Calculated properties

## ordered HgSn0.5Ge0.5P2 (space group I-4, #82)
PET-MAD-S 1.6 (machine-learned potential) results
volume per atom: 23.9 A^3/atom

## Hg3STeSe (space group Cc, #9)
Stillinger-Weber (force field) results
volume per atom: 28.8 A^3/atom

## Hf2NbTiN4 (space group Pmm2, #25)
SevenNet-0 (machine-learned potential) results
volume per atom: 11.1 A^3/atom

## NiS (space group Fm-3m, #225)
r2SCAN results
volume per atom: 13.0 A^3/atom
measured: NiS (R3m): volume 13.96 Å³/atom (diffraction)

## Mg5Ni (space group P4/mmm)
PET-OMat-S (machine-learned potential) results
volume per atom: 19.6 A^3/atom

## AgIn4AlSe8 (space group P-42m, #111)
optB88-vdW results
volume per atom: 28.9 A^3/atom

## Mo2Co5Pt (space group Amm2)
r2SCAN results
volume per atom: 12.2 A^3/atom

## W2Ti2Si3Ge (space group Pm)
PET-OMAD-S (machine-learned potential) results
volume per atom: 14.9 A^3/atom

## RuCuAl2 (space group Fm-3m, #225)
r2SCAN results
volume per atom: 13.1 A^3/atom

## ordered MgPbS1.5Se0.5 (space group R3m, #160)
PBEsol results
volume per atom: 28.5 A^3/atom

## AgBO2 (space group I-42d, #122)
SCAN+rVV10 results
volume per atom: 9.1 A^3/atom

## Zn2HfO4 (space group Cmmm, #65)
MACE-MPA-0 (machine-learned potential) results
volume per atom: 12.3 A^3/atom

## Mo6N (space group P-31m)
r2SCAN results
volume per atom: 14.3 A^3/atom

## antiperovskite La3InC
SevenNet-0 (machine-learned potential) results
volume per atom: 28.8 A^3/atom

## ScPd5S (space group P4/mmm, #123)
LDA results
volume per atom: 14.8 A^3/atom

## YPd2Sn (space group Fm-3m, #225), pressure: 7.5 GPa
PBEsol results
volume per atom: 17.8 A^3/atom
measured: YPd2Sn (Fm-3m) at ambient pressure: volume 18.81 Å³/atom (diffraction)

## V2CGe (space group R-3m)
r²SCAN+SOC results
volume per atom: 12.0 A^3/atom

## BeHg3Te2S2 (space group Cmm2, #35)
optB88-vdW results
volume per atom: 27.8 A^3/atom

## BaPtSn (space group P-6m2, #187)
PBEsol results
volume per atom: 28.7 A^3/atom

## MnAg8 (space group I4/mmm, #139)
HSE06 results
remark: not the ground state
volume per atom: 17.7 A^3/atom

## WMo2CoRu (space group Fmm2, #42)
r2SCAN results
volume per atom: 14.3 A^3/atom

## SrIrGe3 (space group I4mm, #107)
r²SCAN+rVV10 results
volume per atom: 20.0 A^3/atom

## BeCd3S4 (space group P-43m, #215)
r²SCAN+D3(BJ)-ATM results
volume per atom: 21.9 A^3/atom

## Ta5V2 (space group R-3m)
HSE06 results
volume per atom: 16.7 A^3/atom

## CGe (space group C2/m, #12)
r2SCAN results
volume per atom: 12.1 A^3/atom

## InSe (space group C2/m, #12)
SevenNet-0+D3(BJ) (machine-learned potential) results
volume per atom: 29.8 A^3/atom

## TlInSeI6 (space group I-4, #82)
PET-MAD-S 1.6 (machine-learned potential) results
volume per atom: 38.6 A^3/atom

## ordered Na0.5Li0.5SnBr3 (space group R3, #146)
PBEsol results
volume per atom: 30.3 A^3/atom

## BiInO3 (space group Pna21, #33), +1.5% (010) biaxial strain
PET-OMat-S (machine-learned potential) results
volume per atom: 14.9 A^3/atom
measured: unstrained BiInO3 (Pna21): volume 13.99 Å³/atom (diffraction)

## Pt (space group I4/mmm, #139)
MS-B86bl results
volume per atom: 15.1 A^3/atom
measured: Pt (Fm-3m): volume 15.08 Å³/atom (diffraction)

## Cu2ZnSiS2Te2 (space group Fmm2, #42)
PET-MAD-S 1.6+D3(BJ) (machine-learned potential) results
volume per atom: 21.6 A^3/atom

## Al6BP7 (space group R3m)
GFN1-xTB (tight binding) results
volume per atom: 20.2 A^3/atom